First-principles data

1. Sr2PbTi3O9 [P4/mmm, #123]: hybrid DFT (HSE06) computed band-gap energy 3.23 eV
2. ZnHgS2 [P3m1, #156]: optB88-vdW min. optical phonon freq. at Γ (imag. as negative) 28.65 cm⁻¹
3. Ni3Cu3Sn2 [R-3m, #166], at 8 GPa: MACE-MPA-0 (machine-learned potential) volume 12.9 Å^3/atom
4. zinc-blende aluminium phosphide, +1.5% uniaxial strain along [001], other dimensions held: DFT (LDA) E_strained − E_unstrained 1.760 meV per atom, σ_uniaxial (tensile > 0) 1.958 GPa
5. sodium potassium niobate (KNaNb2O6) [R3m, #160], +1.2% shear strain between [0001] and [1-100]: DFT-PBE mean nearest-neighbour (NN) spacing 2.031 Å, min. Na–1NN distance 2.543 Å, longest Na–neighbour distance in the first coordination sphere 2.570 Å
6. PtGe [F-43m]: DFT-PBE DOS near EF (about ±0.2 eV) 0.440 states/eV per atom, average vF 9.128 10⁵ m/s
7. CsCl-type LiAg [Pm-3m, #221], +2% uniaxial strain along [110]: DFT-PBEsol volume 15.1 Å^3/atom [expt.: unstrained LiAg (Pm-3m): volume 15.90 Å³/atom (diffraction)]
8. Sr3Zr2O7 [I4/mmm, #139], on the lattice of Sr3Ti2O7: DFT-PBEsol (remark: doubtful) mh* (harmonic average over directions) 0.750 m0
9. CaOsSe3 [I4/mcm, #140]: DFT-PBE DOS near EF (about ±0.2 eV) 0.645 states/eV per atom
10. Nb5Te4 [I4/m, #87]: LAK (remark: doubtful: it includes the strain energy of another functional's geometry) E_f -0.36 eV/atom
11. WC-type niobium mononitride [P-6m2, #187]: WC volume 10.7 Å^3/atom [expt.: volume 10.44 Å³/atom (diffraction)]
12. YIn3N4 [C2/m, #12]: PET-OMat-S (machine-learned potential) volume 13.5 Å^3/atom
13. Cu12Sn3Sb [Pmm2, #25]: DFT (r2SCAN) a 5.454 Å, unit-cell parameter b 8.519 Å, unit-cell parameter c 4.881 Å, volumetric mass density 9.082 g/cc, mean nearest-neighbour (NN) spacing 2.613 Å
14. delafossite copper tantalum nitride: DFT-PBE mh* (harmonic average over directions) 0.331 m0
15. Mn2Co4GaSn [R-3m]: DFT (r2SCAN) DOS near EF (about ±0.2 eV) 0.510 states/eV per atom, degree of spin polarisation around EF 22.51 %, maximum local spin moment 3.104 Bohr magnetons
16. Fe4SnGe7 [Amm2, #38], -2% biaxial strain in the (100) plane: DFT-PBEsol DOS near EF (about ±0.4 eV) 0.611 states/eV per atom, degree of spin polarisation around EF -34.48 %, maximum local spin moment 1.075 Bohr magnetons, E_strained − E_unstrained 10.80 meV per atom, mean biaxial stress (tension positive) -5.917 GPa
17. LiY3Pd2Hg2 [R-3m, #166]: PET-OMat-S (machine-learned potential) E_f -0.32 eV/atom
18. Al2InGaO6 [P-3m1], -0.8% biaxial strain in the (0001) plane: HSE06@PBE computed lowest direct band-gap energy E_dir 4.324 eV
19. CaNaO2 [P4/mmm, #123]: SevenNet-0 (machine-learned potential) Hill shear modulus 33.67 GPa, aggregate Young's modulus Y (VRH) 87.35 GPa, elastic stiffness c11 116.9 GPa, elastic stiffness c12 56.50 GPa, elastic stiffness c13 38.45 GPa, elastic stiffness c33 145.1 GPa
20. PbSi4C3Ge2 [I-4m2, #119]: DFT-PBEsol volumetric mass density 5.338 g/cc, mean nearest-neighbour (NN) spacing 2.078 Å, a 3.480 Å, unit-cell parameter c 25.72 Å, average distance from the Pb site to its 4 nearest neighbors 2.278 Å
21. PtNi3Ge2Si2 [Pm, #6]: DFT-PBEsol volume 13.3 Å^3/atom
22. Mg2Hg3Se5 [Imm2, #44]: SevenNet-l3i5 (machine-learned potential) Hill shear modulus 13.79 GPa, aggregate Young's modulus Y (VRH) 37.26 GPa, Voigt-Reuss-Hill Poisson ratio ν_VRH 0.351, vL (polycrystal) 3.191 km s⁻¹, transverse elastic wave velocity in the polycrystal 1.529 km s⁻¹, Debye temperature from elastic constants 165.8 K
23. Sb4Ga4P5As3 [Cm, #8]: DFT-PBE average distance from the Sb site to its 4 nearest neighbors 2.763 Å
24. rock-salt magnesium selenide [Fm-3m, #225], +1.5% uniaxial strain along [110]: DFT-PBE volumetric mass density 4.070 g/cc, mean nearest-neighbour (NN) spacing 2.744 Å, min. Se–1NN distance 2.744 Å, longest Se–neighbour distance in the first coordination sphere 2.771 Å, average Poisson strain -0.325 % [expt.: unstrained MgSe (rock salt, Fm-3m): density 4.2 g/cm³]
25. PbSiCl6 [P312], +2.25% shear strain between [11-20] and [0001]: PBEsol+D3 (remark: doubtful) mh* (harmonic average over directions) 2.181 m0
26. La2RuAlO6 [Fm-3m]: PBEsol+U volume 11.3 Å^3/atom
27. Hf2NbTi3C6 [C2/m, #12], -3.6% biaxial strain in the (001) plane, other dimensions held: SCAN DOS near EF (about ±0.4 eV) 0.184 states/eV per atom
28. Al2BN3 [P63mc, #186], at 12 GPa: DFT (r2SCAN) electron band mass 0.50 m0
29. Na2ZnMnO4 [P-6m2]: DFT-PBE volume 13.2 Å^3/atom
30. CoCu [P-6m2, #187], -1.6% uniaxial strain along [11-20]: DFT-PBE DOS near EF (about ±0.2 eV) 0.976 states/eV per atom, average vF 3.197 10⁵ m/s, degree of spin polarisation around EF -64.86 %, maximum local spin moment 1.590 Bohr magnetons
31. Sn2Pb3Si3 [Pm, #6], -2.4% biaxial strain in the (001) plane: DFT-PBE (remark: doubtful) E_strained − E_unstrained 5.712 meV per atom
32. Hf2ZrS6 [P-3m1, #164], +4.5% shear strain between [11-20] and [1-100]: optB88-vdW computed lowest direct band-gap energy E_dir 1.334 eV